| formula | space group | system | functional | remark | calculated band gap [eV] | experimental value |
|---|---|---|---|---|---|---|
| Pt2ZrTiS8 | - | atomically thin sheet | DFT-PBEsol | - | 0.6 | - |
| SnWO5 | Pm | - | RPBE | - | 0.8 | - |
| SnO | - | atomically thin sheet, lattice fixed to that of CdO | SCAN | - | 2.4 | - |
| ZrCrN2 | P-3m1 | on the lattice of ZrMoN2 | HSEsol | - | 0.0 | - |
| Ge2CO6 | C2 | on the lattice of Si2CO6 | HSEsol | - | 5.9 | - |
| PbTiO2S | P4/mmm | - | B3LYP | - | 1.2 | - |
| Ni3In2PBr | R3m | biaxially strained by -2% in the (0001) plane | DFT (r2SCAN) | - | 0.0 | - |
| InGaAlP3 | P3m1 | -0.75% uniaxial deformation along [1-100] | GW (G0W0 from PBE) | - | 1.6 | - |
| stannite-type Cu2CdSnS4 | - | - | DFT (LDA) | - | 0.0 | band gap 1.38 eV (tetragonal) |
| GaP | Pa-3 | - | DFT-PBE | - | 0.2 | GaP (phase not stated): band gap 2.34 eV (77 K, indirect) |
| c-BAs | - | - | GW (G0W0 from PBE) | - | 1.9 | band gap 1.82 eV (cubic (zinc blende), single crystal, 300 K, UV-visible absorption) |
| MgSnTa2O8 | Amm2 | - | AM05 | - | 2.2 | - |
| LaYAl2O6 | I-42m | - | HSE06@PBE | - | 5.4 | - |
| YLuAl2O6 | P-3m1 | -0.8% biaxial strain in the (0001) plane | HSE06@PBE | - | 5.4 | - |
| 3R-MoSe2 | - | biaxially strained by -1.5% in the (0001) plane | r²SCAN0 | - | 2.0 | MoSe2 (3-layer polytype, R3m): optical gap 1.4 eV (nanostructure, 2 layers, 4 K, photoluminescence) |
| SnSSe | - | atomically thin sheet, +0.75% in-plane uniaxial strain perpendicular to the shortest lattice vector | HSE06@PBE | - | 1.4 | - |
| Ta3MoO6 | R3 | -0.5% uniaxial deformation along [0001] | DFT-PBE | - | 0.0 | - |
| AgCuCl2 | P3m1 | under 6 GPa pressure | PBEsol+SOC | - | 0.4 | - |
| InBPAs | R3m | - | DFT-PBEsol | doubtful: the gap is so narrow that the bands may be crossed or inverted | 0.1 | - |
| Ba2In2O5 | Ima2 | -2.25% uniaxial strain along [100] | PW91 | - | 1.1 | Ba2In2O5 (Ima2): optical gap 2.94 eV (at an unstated temperature, by diffuse reflectance spectroscopy, on a polycrystal) |
| Ag5Pb2O6 | P-31m | biaxially strained by -1% in the (11-20) plane | WC | - | 0.0 | unstrained Ag5Pb2O6 (P-31m): band gap 0 eV (a metal, no gap) |
| InCu3O2 | P2 | +3.6% biaxial strain in the (001) plane | B3LYP | - | 1.1 | - |
| Fe3RhN | Pm-3m | biaxially strained by +0.8% in the (111) plane | DFT-PBE | - | 0.0 | - |
| Sn6S5Se | P-3m1 | - | DFT (LDA) | - | 0.0 | - |
| TiO2 | P4_2/nmc | - | HSE03 | - | 3.8 | TiO2 (phase not stated): band gap 3.2 eV |
| Mo3ReS4Se4 | Pm | +2.4% biaxial strain in the (001) plane | DFT-PBE | - | 0.0 | - |
| PtTe2 | - | sheet | hybrid DFT (HSE06) | - | 1.1 | - |
| B2 CoGa | Pm-3m | -1.6% uniaxial deformation along [111] | DFT (r2SCAN) | - | 0.0 | - |
| Sn2SiGeO8 | Immm | - | DFT-PBEsol | - | 1.4 | - |
| Al5InSb4As2 | Cm | - | PBE0@PBE | - | 1.8 | - |
| WNbSi2 | Immm | lattice fixed to that of TiNbSi2 | optB88-vdW | - | 0.0 | - |
| MgSnN2 | R3m | lattice fixed to that of MgGeN2 | DFT-PBE | - | 0.2 | unstrained MgSnN2 (alloy, Fm-3m): band gap 2.3 eV |